Experimentally, MgSe (zinc blende, F-43m) has a band gap of 4.05 eV (300 K). With DD-r2SCANH with spin-orbit coupling, we obtain for rock salt MgSe a calculated energy band gap of 3.2 eV.

Calculations on Ba3MgTe2S3 (Imm2) with HSE06 hybrid DFT yield a calculated energy band gap of 1.7 eV.

Calculations on LaMgIO6 (P-31c) with HSE06 hybrid DFT yield a calculated energy band gap of 5.2 eV.

Calculations on Ba2InNbO6 (P4mm) with HSE06 hybrid DFT yield a calculated energy band gap of 4.4 eV.

Calculations on AgCd2AsI2 (I-4m2) with r2SCAN meta-GGA yield a calculated energy band gap of 1.2 eV.

With HSE06 hybrid DFT, we obtain for CuAuGaAlTe4 (I-4) a calculated energy band gap of 0.7 eV.

Calculations on Mg3Zr4N7 (Cmmm) with DFT (PBEsol) yield a calculated energy band gap of 0.0 eV.

With HSE06 hybrid DFT, we obtain for Be4Sb2SiTe3 (I-4m2) a calculated energy band gap of 1.6 eV.

In the lab, BeO (wurtzite, P63mc) shows a band gap of 10.6 eV. With r2SCAN+rVV10, we obtain for BeO (F-43m) a calculated energy band gap of 7.7 eV.

With DFT (PBEsol), we obtain for Os2B (P63/mmc) a calculated energy band gap of 0.0 eV.

Calculations on Ca3Sb2 (Pnma) with HSE06 hybrid DFT yield a calculated energy band gap of 1.2 eV.

Calculations on SrCa3Al16O28 (P2) with HSE06 hybrid DFT yield a calculated energy band gap of 5.7 eV.

Calculations on alpha-B6O (start: r²SCAN) with GW (G0W0@r2SCAN) yield a calculated energy band gap of 3.2 eV.

With HSE06 hybrid DFT, we obtain for RbKNaAlH2F4 (P42/mmc) a calculated energy band gap of 7.2 eV.

With an optimally tuned hybrid with spin-orbit coupling, we obtain for Ga3W2Mo2Se11 (C2) a calculated energy band gap of 1.5 eV.

With r2SCANh, we obtain for Na2W2O7 (C2) a calculated energy band gap of 4.0 eV.

In the lab, ZnSiAs2 (I-42d) shows a band gap of 1.7 eV. With HSE06 hybrid DFT, we obtain for ZnSiAs2 (Pna21) a calculated energy band gap of 1.7 eV.

Calculations on LiIn4P3Te2 (I-4m2) with HSE06 hybrid DFT yield a calculated energy band gap of 1.5 eV.

Experiment gives Ba0.5Sr0.5TiO3 (alloy, Pm-3m) an optical gap of 3.2 eV (film, spin-coated at 8000 rpm on Si, annealed at 850 C, Tauc plot from reflectance). Calculations on BaSrTi2O6 (Cm) with HSE06 hybrid DFT yield a calculated energy band gap of 3.6 eV.

With r2SCAN meta-GGA, we obtain for Nb3Be2Si2 (Immm) a calculated energy band gap of 0.0 eV.

With HSE06 hybrid DFT, we obtain for ZnB2S4 (I-4) a calculated energy band gap of 3.7 eV.

Calculations on Ba2Te7O16 (C2) with HSE06 hybrid DFT yield a calculated energy band gap of 4.0 eV.

With HSE06 hybrid DFT, we obtain for CdZnI4 (P-43n) a calculated energy band gap of 3.9 eV.

Calculations on Sr4Ta3VO12 (R-3) with r2SCAN meta-GGA yield a calculated energy band gap of 0.0 eV.